At the DFT (PBE) level, the (10-10) surface of HfZrC2 (space group R-3m) (5.7 Å film) (remark: doubtful: it includes the strain energy of another functional's geometry) shows a surface energy of 3.77 J/m².
According to DFT (PBEsol), ordered Zr0.5Ti0.5Si(010) (space group Pmc2_1) (10.4 Å slab) has a density of states within about 0.2 eV of the Fermi level of 0.735 states/eV per atom.
At the r2SCAN meta-GGA level, the (0001) surface of beta-Si3N4 (space group P63/m) (5.8 Å film) shows an ionization potential of 6.35 eV.
At the HSE06@PBE level, a 2D form of I2 S1 Sb2 Se1 (space group Pmc2_1) (thickness of 2 layers) shows a theoretical smallest direct gap of 2.155 eV.
At the PET-OMat-S (machine-learned potential) level, As2 Ga1 In4 Sb3 (space group Cm) shows a bulk modulus of 42 GPa.
According to DFT-LDA, a neutral Ru_Al center in Al2 Cu3 Ru3 (space group R-3m) (32-atom supercell) (remark: doubtful: the result may have an error that comes from the set-up or the analysis) has a mean outward shift of the defect site's first shell of neighbours of 0.004 Å.
According to rVV10, a neutral V_O center (site 1 of 6) in α-Bi2SeO5 (32-site supercell, all Δμ = 0 relative to the elemental phases) has a defect formation energy of 2.58 eV.
At the PBE+D3(BJ) level, Al2 As1 B1 P2(100) (space group Imm2) (3.7 Å slab) shows a theoretical band gap of 1.87 eV.
At the DFT (PBEsol) level, Ta3MoO6 (space group R3) shows a density of states within about 0.4 eV of the Fermi level of 0.537 states/eV per atom.
According to DFT (PBE), ordered Hf0.25Ti0.75 (space group Imm2) has a volume of 18.7 Å³ per atom.
At the r²SCAN+D3(BJ) level, a 2D form of CdI2-type MgBr2 (layer number N = 1) shows a theoretical smallest direct gap of 5.738 eV. As measured, bulk MgBr2 (P-3m1) has a band gap of 8.2 eV.
According to MACE-MPA-0 (machine-learned potential), a neutral V_Zr center in cubic ZrC (32-site supercell, μ_C at the C-rich limit) has a defect formation energy of 6.40 eV.
At the DFT (PBE) level, rhombohedral BiFeO3 (space group R3c) (remark: not the ground state) shows a volume of 12.4 Å³ per atom. When it is measured, the volume is 12.47 Å³/atom (295 K, diffraction).
According to LAK, a H_O center in β-cristobalite SiO2 (space group I-42d) (1 out of 16) has a net spin moment of the cell of 1 μB and a largest spin moment on one atom of 0.209 μB.
According to DFT-LDA, Ge2 Si4 W3(010) (space group Fmm2) (13.8 Å slab) has a work function of 4.60 eV.
At the DFT (PBE) level, rhombohedral In2O3(0001) (7.4 Å slab) shows an electron affinity of 5.09 eV. Experiment gives In2O3 (Ia-3) an electron affinity of 4.5 eV.
At the DFT-LDA level, a neutral Pb_Al center in Al1 O6 Pb2 V1 (space group Amm2) (40-atom supercell) shows a mean outward shift of the defect site's first shell of neighbours of 0.133 Å and a largest shift of a host atom of 0.178 Å.
At the DFT (PBEsol) level, C1 Ge1 Si2(11-20) (space group P3m1) (5.1 Å slab) shows a density of states within about 0.2 eV of the Fermi level of 0.434 states/eV per atom.
According to PET-OMat-S (machine-learned potential), Al3 As4 Ga1 In2 Sb2 (space group Cm) has a shear modulus (Hill average) of 30.13 GPa, a Young's modulus (Hill average) of 75.97 GPa, a highest zone-centre vibration of the computed cell of 336.0 cm⁻¹, an energy of mixing from In2GaAl3Sb6 and In2GaAl3As6 in the Cm structure of 8.492 meV/atom, a Poisson's ratio (Hill average) of 0.261 and a Vickers hardness (empirical estimate) of 4.550 GPa.
According to RPBE, R-Nb2O5(100) (space group C2/m) (12.9 Å slab) (remark: doubtful: it includes the strain energy of another functional's geometry) has a surface energy of 0.39 J/m².
According to DFT-LDA, a C_N center in Ba3 Bi1 N1 (space group Pm-3m) (25% C doping) (remark: doubtful: the moment doesn't fit the electron count, so bands are partly filled on this k-mesh) has a net spin moment of the cell of 0.852 μB and a largest spin moment on one atom of 0.404 μB.
At the PBE+D4 level, orthorhombic InS(001) (space group Pnnm) (7.9 Å slab) (remark: doubtful: it includes the strain energy of another functional's geometry) shows a surface energy of 0.57 J/m².
At the DFT (PBEsol) level, a Bi_Se center (next to 3 W) in ordered W0.5Mo0.5Se2 (space group P-6m2) (1 out of 16) (remark: doubtful) shows a net spin moment of the cell of 0.000 μB and a largest spin moment on one atom of 0.000 μB.
At the PBE+D3(BJ) level, ordered Ge0.5Si0.5O2(010) (space group Pmn2_1) (8.7 Å slab) shows an ionization potential of 8.35 eV.